Calculations on FeCl2 in I-42d with r²SCAN+U yield a magnetic moment of 0.0 μB per atom. As measured, FeCl2 (R-3m) has a saturation moment per atom of 1.467 μB (single crystal, in a saturating field, 4.2 K, saturation magnetisation above the metamagnetic transition).
With DFT (r2SCAN), we obtain for V2O5 (vanadia) in No. 12 a density of 3.31 g/cm³, an energy above competing phases of 45 meV/atom and a cohesive energy of 5.79 eV/atom. Experimentally, V2O5 (Pmmn) has a density of 3.36 g/cm³ (293 K) and a cohesive energy of 5.6292 eV per atom (0 K).
Calculations on ordered CdCr2Se0.5S3.5 in No. 160 with DFT (r2SCAN) yield a density of 4.41 g/cm³, an energy above competing phases of 4 meV/atom and a cohesive energy of 3.80 eV/atom.
Calculations on BaCrO3 in No. 194 with r²SCAN+rVV10 yield a volume of 13 Å³ per atom.